Calculated properties

SrCaTi2O6 (space group I-42m), (100) surface, 10.9 Å film
functional: DFT (r2SCAN)
ionization potential: 6.52 eV

monoclinic InGaO₃, (001) slab, 17.9 Å film
functional: DFT-PBE
surface energy: 1.28 J/m²

ThGeO4 (space group I41/a), (001) surface, 11.5 Å film
functional: DFT (r2SCAN)
ionization potential: 7.03 eV

NiBi2SnO6 (space group R3)
functional: DFT-PBEsol
largest spin moment on one atom: 1.537 μB

HfTiGeSi₃ (space group C2), (100) slab, 4.3 Å film
functional: DFT-PBE
work function: 4.13 eV

1T-TiTe₂ (space group P3̄m1), two-dimensional crystal, 1 layer
functional: r2SCAN+D3(BJ)-ATM+SOC
work function: 4.85 eV
observed: TiTe2 (1T-CdI2 type, P-3m1): work function = 5.5 eV ((001) face, very-low-energy electron diffraction)

Sr2MnO4, (001) film, about 12 Å thick
functional: DFT (LDA)
remark: not the ground state
largest spin moment on one atom: 2.578 μB

Hf₂GaSb₃ (space group P4̄m2), germanium-on-gallium substitution, 1 in 4
functional: DFT-PBE
density of states within about 0.4 eV of the Fermi level: 0.353 states/eV per atom